First-principles data

DFT (r2SCAN) run on K2FeSe2 (space group Ibam) finished: a = 7.064 Å, b-axis lattice constant = 13.23 Å, c lattice constant = 6.199 Å, D_calc = 3.347 g/cc, mean nearest-neighbour distance = 2.806 Å
PBEsol+SOC run on iron(III) sulfide (space group P-31c, trigonal) finished: net spin moment = 0.33 μB per atom
MACE-MPA-0 (machine-learned potential) run on Pd5Ru (space group C2/m, monoclinic) finished: GH = 64.85 GPa, modulus of elasticity (Hill average) = 171.9 GPa, Poisson's ratio (Voigt–Reuss–Hill average) = 0.325, polycrystalline longitudinal elastic wave velocity vl = 4.641 km/s, aggregate shear-wave velocity VS = 2.361 km/s, Debye temperature derived from elastic moduli = 319.0 K
DFT (PBEsol) run on Ti3WO8 (space group Immm, orthorhombic), under biaxial strain of -2.4% in the (001) plane (remark: doubtful) finished: elastic strain energy = 24.73 meV per atom, direction-averaged in-plane stress σip (positive for tension) = -15.72 GPa
DFT (PBEsol) run on SrBa2Br6 (space group P-62m, hexagonal) finished: lowest optical-branch frequency at the BZ center (negative for an imaginary mode) = 49.48 cm^-1, one-third of the trace of the high-frequency dielectric tensor = 3.933, mean long-wavelength refractive index = 1.983, optical birefringence (extraordinary minus ordinary) = -0.040
DFT (PBEsol) run on Cu3SbSe4 (space group I-42m, tetragonal) finished: computed band gap = 0.00 eV; vs experiment: band gap 0.31 eV (298 K)
DFT (r2SCAN) run on Ca2Pd3AgGa4 (space group P-4m2), +1% biaxial strain in the (001) plane finished: a = 4.233 Å, c lattice constant = 10.74 Å, D_calc = 6.783 g/cc, mean nearest-neighbour distance = 2.665 Å, shortest bond length from Ga to its first coordination sphere = 2.488 Å, distance from Ga to its farthest first-shell neighbor = 2.572 Å
B1WC run on Mo2TiS8 (space group P-3m1, trigonal), at a pressure of 1 GPa finished: computed band gap = 0.77 eV
DFT (r2SCAN) run on AlAuNi2 (space group F-43m, cubic), using the Ni2AuSn cell parameters finished: net spin moment = 0.00 μB per atom
WC run on sodium phosphide (space group Pm-3m, cubic) finished: me* = 0.17 mₑ
HSE06+D3(BJ) run on titanium triselenide (space group Cmcm, orthorhombic) (remark: doubtful) finished: computed band gap = 0.40 eV
DFT (r2SCAN) run on MgScBi (space group P4/nmm) finished: formation energy per atom = -0.47 eV/atom
SOGGA run on Os2Pu (space group Fd-3m, cubic) finished: elastic stiffness coefficient c44 = 49.32 GPa, maximum local spin moment = 4.651 μB, Poisson's ratio (Voigt–Reuss–Hill average) = 0.425, polycrystalline longitudinal elastic wave velocity vl = 3.906 km/s, aggregate shear-wave velocity VS = 1.409 km/s, Debye temperature derived from elastic moduli = 184.8 K
DFT (PBEsol) run on InPd3 (space group Fm-3m, cubic) finished: near-Fermi-level density of states (DOS, window half-width ≈ 0.2 eV) = 0.400 states/eV per atom, avg. Fermi velocity vF = 6.685 10⁵ m/s
rev-vdW-DF2 run on krypton (space group P6_3/mmc, hexagonal), at a pressure of 4 GPa finished: me* = 0.36 mₑ; vs experiment: Kr (solid, Fm-3m) at ambient pressure: electron mass 0.5 m_e (from Wannier series of methyl iodide impurity, impurity absorption spectra)
PBEsol+DMFT run on TiTaV2O6 (space group R3) finished: maximum dynamically screened moment of a d shell in the paramagnetic state = 2.668 μB, maximum short-time (τ = 0) d-shell moment = 2.830 μB
DFT (LDA) run on Ba2Ir4In3Ga (space group P-4m2) (remark: doubtful) finished: near-Fermi-level density of states (DOS, window half-width ≈ 0.2 eV) = 0.473 states/eV per atom
TM run on Ir2NiSi2 (space group P-3m1, trigonal) finished: V/N = 13.3 Å³/atom
DFT (PBEsol) run on reidite (zirconium silicate), at a pressure of 8 GPa finished: V/N = 9.5 Å³/atom; vs experiment: ZrSiO4 (I41/a) at ambient pressure: volume 10.09 Å³/atom (diffraction)
DFT (PBEsol) run on SrIrGe3 (space group I4mm), +1.5% uniaxial strain along [110], other dimensions held finished: near-Fermi-level density of states (DOS, window half-width ≈ 0.2 eV) = 0.337 states/eV per atom, elastic strain energy = 1.838 meV per atom, longitudinal stress in uniaxial tension (+) or compression (−) = 2.083 GPa
PET-MAD-S 1.6 (machine-learned potential) run on CuRhHf4 (space group Cmmm, orthorhombic) (remark: without LO-TO splitting) finished: highest phonon wavenumber at q = 0 (without LO–TO splitting) = 172 cm^-1
r2SCAN+D3(BJ) run on C2H6O6 (space group P2_1/c, monoclinic), at a pressure of 3 GPa finished: lowest optical-branch frequency at the BZ center (negative for an imaginary mode) = 67.36 cm^-1
DFT (LDA) run on magnesium tantalate (space group P4_2/mnm, tetragonal), -4.5% equibiaxial strain in (001), other strain components zero finished: hole effective mass (harmonic mean over directions) = 1.681 mₑ
DFT (r2SCAN) run on Mo3Cr4 (space group C2/m, monoclinic), under biaxial strain of +0.75% in the (001) plane finished: distance from Mo to its farthest first-shell neighbor = 3.021 Å, out-of-plane strain ε⊥ for the (001) orientation = -0.604 %